Computed values

Task: estimate the OFR2 result for Sn4S5Se3 (Pm) (remark: doubtful: it includes the strain energy of another functional's geometry).
Answer: heat of formation -0.46 eV atom⁻¹

Q: What does EAM (force field) give for Al2AuCu9 (P-3m1)?
A: The volume is 13.3 Å3/atom.

Task: estimate the hybrid DFT (HSE06) result for CoNi7 (Fm-3m) (cell parameters taken from CoIr7).
Answer: lowest Γ-point phonon frequency excluding acoustic modes (imaginary reported as negative) 94.08 cm⁻¹

Experimentally, Ba2SnO4 (I4/mmm) has a volume of 16.17 Å³/atom (diffraction).
Q: What does DFT (r2SCAN) give for K2NiF4-type Ba2SnO4?
A: The volume is 16.5 Å3/atom.

Q: What does SevenNet-0 (machine-learned potential) give for BaBi2S2O4 (C2)?
A: The volume is 21.4 Å3/atom.

Task: estimate the rVV10 result for NbBTe (R-3m).
Answer: bulk modulus B 72 GPa

Q: What does r²SCAN+D3(BJ)-ATM give for Ba2CdAl2O6 (C2/m) (remark: without LO-TO splitting)?
A: The maximum zone-center phonon frequency (no LO-TO splitting) is 930 cm⁻¹.

Q: What does hybrid DFT (HSE06) give for PbSnSSe (R3m) (+2.4% biaxial strain in (0001), no Poisson relaxation) (remark: doubtful: the cells may differ in a second way, such as a distortion that only some of them made, so their differences needn't come from the stated change)?
A: The computed band-gap energy is 0.66 eV.

Task: estimate the r²SCAN+D3(BJ)-ATM result for Sr2Mg3O5 (Immm).
Answer: average ε_∞ 3.432 and static refractive index n(0) averaged over directions 1.853

Q: What does hybrid DFT (HSE06) give for Hf3ZrCN2 (I4mm) (cell parameters taken from Hf3NbCN2)?
A: The computed band-gap energy is 0.00 eV.

Task: estimate the PET-MAD-S 1.6 (machine-learned potential) result for MgZn2SSe2 (Imm2).
Answer: volume 22.7 Å3/atom

Task: estimate the DFT (r2SCAN) result for MgHg2ZnTe4 (R3m) (remark: without LO-TO splitting).
Answer: maximum zone-center phonon frequency (no LO-TO splitting) 260 cm⁻¹

Task: estimate the DFT (PBEsol) result for In4Ga2P3Sb3 (Pmm2).
Answer: lowest Γ-point phonon frequency excluding acoustic modes (imaginary reported as negative) 29.19 cm⁻¹, average κ_L at 300 K 6.776 W/mK and κ_l,avg (300 K, no isotope scattering) 6.816 W/mK

Q: What does hybrid DFT (HSE06) give for Hf4FeNi (P4/mmm) (cell parameters taken from Ti4FeNi) (remark: without LO-TO splitting)?
A: The maximum zone-center phonon frequency (no LO-TO splitting) is 276 cm⁻¹.

Q: What does PET-OMat-S+D3(BJ) (machine-learned potential) give for Mo3SSe4Te (Cm) ((100) biaxial strain, ε = -3.6%)?
A: The volume is 19.5 Å3/atom.

Q: What does DFT (PBEsol) give for InAl3Sb4 (P3m1) ((11-20) biaxial strain, ε = +2%)?
A: The strain energy E_s is 7.625 meV per atom and the average in-plane stress (tensile positive) is 1.979 GPa.

Task: estimate the HISS result for HfZr3Sn2N2 (P3m1).
Answer: computed band-gap energy 0.00 eV

Task: estimate the DFT (PBEsol) result for Ca4CuZn (P4/mmm).
Answer: (ρλ)_ab 14.37 10⁻¹⁶ Ω m², out-of-plane (c-axis) ρλ product 15.30 10⁻¹⁶ Ω m², ν_H 0.248, longitudinal acoustic velocity (polycrystalline average) 4.195 km s⁻¹, polycrystalline transverse sound velocity 2.429 km s⁻¹ and Debye temperature derived from elastic moduli 264.1 K

Q: What does LAK give for B2 CoGa (Pm-3m)?
A: The density of states within about 0.2 eV of the Fermi energy is 0.585 states/eV per atom and the average Fermi velocity is 2.431 10⁵ m/s.

Task: estimate the DFT (r2SCAN) result for ScZr2Al (P4/mmm).
Answer: lowest Γ-point phonon frequency excluding acoustic modes (imaginary reported as negative) 163.6 cm⁻¹, basal-plane ρ_e-ph at 300 K 61.70 μΩ cm, phonon-limited resistivity along the c axis at 300 K 46.60 μΩ cm, electron-phonon coupling constant λ 0.715 and electronic mean free path ℓ at 300 K 3.188 nm

Q: What does DFT (r2SCAN) give for NbMo2 (Fd-3m)?
A: The density of states within about 0.4 eV of the Fermi energy is 1.011 states/eV per atom and the frequency of the highest optical mode at Γ in the computed cell is 357.3 cm⁻¹.

Q: What does DFT (r2SCAN) give for GaAl2P3 (I-4m2) ([001] axis strained uniaxially by +1.2%)?
A: The unit-cell parameter a is 3.853 Å, the lattice parameter c is 16.57 Å, the ρ_calc is 2.925 g/cc, the mean nearest-neighbour distance is 2.369 Å, the shortest bond length from Al to its first coordination sphere is 2.368 Å and the longest Al bond length in the first coordination shell is 2.372 Å.

Task: estimate the DFT (r2SCAN) result for Ag2CdSnS3Se (Cm).
Answer: lowest Γ-point phonon frequency excluding acoustic modes (imaginary reported as negative) 31.95 cm⁻¹

Q: What does PET-OMat-S (machine-learned potential) give for LaGa3Al4 (P4/mmm)?
A: The Hill-averaged shear modulus G_H is 24.78 GPa, the modulus of elasticity (Hill average) is 66.26 GPa, the elastic modulus C11 is 89.47 GPa, the elastic modulus C12 is 47.88 GPa, the elastic modulus C13 is 59.14 GPa and the elastic modulus C33 is 106.2 GPa.

Task: estimate the hybrid DFT (HSE06) result for Al2AsSb (P-4m2).
Answer: lowest Γ-point phonon frequency excluding acoustic modes (imaginary reported as negative) 85.90 cm⁻¹

Task: estimate the DFT (LDA) result for Ba2MnO3 (Immm).
Answer: density of states within about 0.2 eV of the Fermi energy 0.210 states/eV per atom, spin polarization near the Fermi level -28.27 % and largest on-site spin moment 3.121 μB

Q: What does GFN1-xTB (tight binding) give for ZrTi2SnS8 (P2/m) (+1.5% biaxial strain in the (001) plane) (remark: doubtful: it relaxed to a cell whose proportions differ from the given one's by over 8%)?
A: The density of states within about 0.4 eV of the Fermi energy is 0.968 states/eV per atom, the strain energy E_s is 3.155 meV per atom and the average in-plane stress (tensile positive) is 1.733 GPa.

Task: estimate the DFT (PBEsol) result for ZnAsTe (Pmn2_1).
Answer: lowest Γ-point phonon frequency excluding acoustic modes (imaginary reported as negative) 41.19 cm⁻¹, electron-phonon coupling constant λ 0.722 and electronic mean free path ℓ at 300 K 4.331 nm

Task: estimate the MACE-MPA-0 (machine-learned potential) result for MgHg2ZnO4 (Cm).
Answer: Hill-averaged shear modulus G_H 23.37 GPa, modulus of elasticity (Hill average) 64.94 GPa, frequency of the highest optical mode at Γ in the computed cell 502.3 cm⁻¹, ν_H 0.390, longitudinal acoustic velocity (polycrystalline average) 4.110 km s⁻¹ and polycrystalline transverse sound velocity 1.748 km s⁻¹

Task: estimate the DFT (r2SCAN) result for Cs3LaIn2S6 (Cm).
Answer: conduction-band effective mass 0.34 m_0

Task: estimate the PET-OMat-S (machine-learned potential) result for TaMo5 (Cmmm) (at 15 GPa) (remark: without LO-TO splitting).
Answer: maximum zone-center phonon frequency (no LO-TO splitting) 280 cm⁻¹

Q: What does DFT (PBEsol) give for MgHgSi2As3P (P1)?
A: The bulk modulus B is 68 GPa.